First-principles data

B3LYP run on chalcopyrite copper indium disulfide, under biaxial strain of -2% in the (100) plane finished: calculated minimum direct band gap = 1.442 eV, strain energy per atom = 4.233 meV/atom, mean biaxial stress (tension positive) = -1.519 GPa [experiment: unstrained CuInS2 (I-42d): band gap = 1.53 eV (bulk)]
GLLB-SC run on 4H-ZnS (space group P63mc), +2.4% biaxial strain in the (0001) plane finished: calculated minimum direct band gap = 3.485 eV [experiment: unstrained ZnS (4H, P63mc): band gap = 3.85 eV]
HISS run on Sn2PbGeSe2Te2 (space group Pm), +0.8% biaxial strain in the (001) plane finished: calculated minimum direct band gap = 0.827 eV
DSH run on BiTeF (space group R-3m, no. 166) finished: calculated minimum direct band gap = 1.617 eV
DFT-LDA run on Al3P2Sb (space group Imm2) finished: calculated minimum direct band gap = 0.578 eV
HISS run on Bi3AsSe6 (space group R3m, no. 160), under biaxial strain of -1% in the (0001) plane finished: calculated minimum direct band gap = 0.737 eV
HSE06 hybrid DFT run on AgKF2 (space group P63/mmc, no. 194), under biaxial strain of -3% in the (11-20) plane finished: calculated minimum direct band gap = 4.018 eV
DFT (PBEsol) run on Hf3Ca2O8 (space group C2/m, no. 12), sheared by +0.75% between the [100] and [010] axes finished: calculated minimum direct band gap = 4.256 eV
HSE06 hybrid DFT run on Mg2CaSe3 (space group Immm, no. 71) finished: calculated minimum direct band gap = 3.127 eV
DFT (PBEsol) run on Li2ZnF4 (space group I4/mmm) finished: calculated minimum direct band gap = 5.391 eV
MGGAC run on ordered InP0.2As0.8 (space group Imm2, no. 44) finished: calculated minimum direct band gap = 1.121 eV
DFT-LDA run on ReRb2CsO4 (space group I-4, no. 82), under biaxial strain of +0.8% in the (001) plane finished: calculated minimum direct band gap = 1.969 eV
HSE06 hybrid DFT run on In2BP3 (space group I-4m2, no. 119), under uniaxial strain of +1.5% in the [001] direction finished: calculated minimum direct band gap = 1.100 eV
DFT (PBEsol) run on SnK2BrI3 (space group Immm, no. 71) finished: calculated minimum direct band gap = 0.732 eV
ωB97X run on HfOS (hafnium oxysulfide) (space group P4/nmm, no. 129) finished: calculated minimum direct band gap = 6.727 eV
r2SCAN meta-GGA run on TiAs2O6F2 (space group P-3m1, no. 164) finished: calculated minimum direct band gap = 2.981 eV
DFT-LDA run on Ti2N2O (space group I4/mmm, no. 139) finished: calculated minimum direct band gap = 0.958 eV
evGW0@PBEsol run on TeS2 (tellurium disulfide) (space group C2, no. 5), under biaxial strain of +1.2% in the (100) plane finished: calculated minimum direct band gap = 2.003 eV
HSE06 hybrid DFT run on B8 baria finished: calculated minimum direct band gap = 3.840 eV [experiment: BaO (NaCl type, Fm-3m): smallest direct gap = 3.98 eV (single crystal, 2 K, direct gap at X point)]
HSEsol run on BiHgBaRb (space group F-43m, no. 216) finished: calculated minimum direct band gap = 1.337 eV
DFT (PBEsol) run on AuK3CsCl3 (space group Pm-3m, no. 221), under biaxial strain of -1.5% in the (111) plane finished: calculated minimum direct band gap = 3.964 eV
DFT-LDA run on delafossite copper(I) gallium oxide (space group R-3m, no. 166), under biaxial strain of -0.5% in the (10-10) plane finished: calculated minimum direct band gap = 1.900 eV [experiment: unstrained CuGaO2 (Pna21): band gap = 1.47 eV (powder, diffuse reflectance absorption edge)]
LMBJ run on ordered Mg0.5Zn0.5O (space group P-6m2, no. 187), (10-10) plane strained biaxially by +3%, remaining dimensions unchanged finished: calculated minimum direct band gap = 3.813 eV [experiment: Mg0.5Zn0.5O (alloy, P63mc): band gap = 4.5 eV (film)]
HSE06 hybrid DFT run on TiSi2C3 (space group Pmm2, no. 25), lattice fixed to that of ZrSi2C3 finished: calculated minimum direct band gap = 2.300 eV
DSH run on AgAlS2 (silver thioaluminate) (space group P3m1, no. 156) finished: calculated minimum direct band gap = 3.081 eV [experiment: AgAlS2 (chalcopyrite, I-42d): band gap = 3.13 eV]
DD-r2SCANH run on LiNaRb2Te2 (space group P-4m2, no. 115) finished: calculated minimum direct band gap = 3.935 eV
r2SCAN0 run on bct elemental silicon (space group I4/mmm, no. 139), under an applied pressure of 6 GPa finished: calculated minimum direct band gap = 1.571 eV [experiment: Si (Fd-3m) at ambient pressure: smallest direct gap = 3.4 eV (298 K, at Γ)]
ωB97X run on zincblende gallium monoarsenide (space group F-43m, no. 216), under biaxial strain of +1% in the (110) plane finished: calculated minimum direct band gap = 5.237 eV [experiment: unstrained GaAs (sphalerite, F-43m): band gap = 1.43 eV (at Γ)]
r2SCAN meta-GGA run on CaMgS2 (space group P4/mmm) finished: calculated minimum direct band gap = 3.023 eV
HISS run on Ga2In2S3Se (space group Cm, no. 8) finished: calculated minimum direct band gap = 2.237 eV
HSE06 hybrid DFT run on In2GaAl3As6 (space group P-4m2) finished: calculated minimum direct band gap = 1.611 eV
M06-HF run on MgP4 (magnesium tetraphosphide) (space group P21/c, no. 14), under an applied pressure of 10 GPa finished: calculated minimum direct band gap = 4.894 eV